{"compound": "orthorhombic ordered In0.25Al0.75P", "space_group": "Pmm2", "method": "GW (G₀W₀@PBE)", "calculated energy band gap [eV]": 2.16}
{"compound": "(001) monoclinic Sc3Zn4Al2 surface", "space_group": "C2/m", "system": "14.5 Å thick layer", "method": "PBEsol", "calculated energy band gap [eV]": 0.00}
{"compound": "Sc4Ga2O", "system": "slab model of the (100) surface, around 8 Å in thickness, indices relative to the ordered structure's axes", "method": "HSE06", "calculated energy band gap [eV]": 0.00}
{"compound": "(010) monoclinic ordered In0.6Ga0.4P0.8Sb0.2 surface", "space_group": "Cm", "system": "6.2 Å thick layer", "method": "HSE06", "calculated energy band gap [eV]": 1.10}
{"compound": "Pb2SnS3", "space_group": "Pmmn", "system": "(010) surface, 12.4 Å film", "method": "HSE06", "calculated energy band gap [eV]": 1.77}
{"compound": "(11-20) trigonal HfNbCSn surface", "space_group": "P-3m1", "system": "6.5 Å thick layer", "method": "HSE06", "calculated energy band gap [eV]": 0.00}
{"compound": "(001) orthorhombic Tl3ClBr2 surface", "space_group": "Immm", "system": "13.7 Å thick layer", "method": "LDA", "calculated energy band gap [eV]": 2.51}
{"compound": "(10-10) hexagonal Hf3Ir3GaGe2 surface", "space_group": "P-62m", "system": "22.5 Å thick layer", "method": "HSEsol", "calculated energy band gap [eV]": 0.00}
{"compound": "tetragonal Ca4Ag3AuPb8", "space_group": "I-42m", "method": "HSE06", "calculated energy band gap [eV]": 0.00}
{"compound": "(001) monoclinic RbSmC2O6 surface", "space_group": "C2/c", "system": "13.3 Å thick layer", "method": "r2SCAN", "calculated energy band gap [eV]": 0.87}
{"compound": "Hf2ZrC2N", "space_group": "P-3m1", "system": "(11-20) surface, 6.5 Å film", "method": "HSE06", "calculated energy band gap [eV]": 0.00}
{"compound": "(11-20) rhombohedral LaTlSSe surface", "space_group": "R3m", "system": "4.3 Å thick layer", "method": "HSE06", "calculated energy band gap [eV]": 3.17}
{"compound": "(100) monoclinic CsTaSBr4 surface", "space_group": "C2", "system": "5.6 Å thick layer", "method": "HSE06", "calculated energy band gap [eV]": 3.18}
{"compound": "(110) orthorhombic SrYAgSSe2 surface", "space_group": "Cmcm", "system": "7.8 Å thick layer", "method": "r2SCAN", "calculated energy band gap [eV]": 2.26}
{"compound": "tetragonal CdSn4Te5", "space_group": "I4", "method": "HSE06", "calculated energy band gap [eV]": 0.00}
{"compound": "(100) tetragonal BaRuP surface", "space_group": "P4/nmm", "system": "6.0 Å thick layer", "method": "HSE06", "calculated energy band gap [eV]": 0.00}
{"compound": "(001) orthorhombic LiO2 surface", "space_group": "Pbca", "system": "3.7 Å thick layer", "method": "SCAN", "calculated energy band gap [eV]": 0.97}
{"compound": "monoclinic InGaAl4Sb6", "space_group": "Cm", "method": "LDA", "calculated energy band gap [eV]": 0.41}
{"compound": "1T-PdSe2", "space_group": "P-3m1", "system": "2D sheet, 1-layer-thick film", "method": "HSEsol", "calculated energy band gap [eV]": 1.06, "expt.": "PdSe2 (puckered pentagonal layered, Pbca): band gap 0.67 eV (few layers, film, 12 layers, 300 K, optical absorption)"}
{"compound": "Ga2Al2NP3", "space_group": "P3m1", "system": "(11-20) surface, 5.5 Å film", "method": "SCAN+rVV10", "calculated energy band gap [eV]": 1.53}
{"compound": "(100) monoclinic Sc5Fe surface", "space_group": "C2/m", "system": "20.4 Å thick layer", "method": "HSE06", "calculated energy band gap [eV]": 0.00}
{"compound": "SrSeO4", "space_group": "P21/c", "system": "(001) surface, 3.5 Å film", "method": "r2SCAN", "calculated energy band gap [eV]": 4.86}
{"compound": "orthorhombic Ir6Zn3Al2Ga", "space_group": "Cmmm", "method": "HSE06", "calculated energy band gap [eV]": 0.00}
{"compound": "(001) tetragonal K2UO4 surface", "space_group": "I4/mmm", "system": "19.8 Å thick layer", "method": "PBEsol", "calculated energy band gap [eV]": 1.94}